Computed values

At the GGA-PBEsol level, LaNi2P2 [I4/mmm] shows an a of 3.961 angstrom, a c lattice constant of 9.503 angstrom, a density of 7.089 g cm⁻³ and an avg. NN distance rNN of 2.439 angstrom. In the lab, LaNi2P2 (I4/mmm) shows a = 4.007, c = 9.632 Å (295 K, X-ray diffraction).

At the DFT-LDA level, In2HgMg2Si [Pm] shows a mean density of states in a window of roughly ±0.4 eV centred on EF of 0.348 states/eV per atom.

According to GGA-PBE, ordered W0.75Mo0.25O3 [Pmm2] ((001) plane strained biaxially by +2.25%) has an average volume per atom of 14.7 Å^3/atom.

According to GGA-PBE, ordered Hg0.5Cd0.5Se0.5Te0.5 [R3m] has a lowest Γ-point phonon frequency excluding acoustic modes (imaginary reported as negative) of 25.87 cm⁻¹.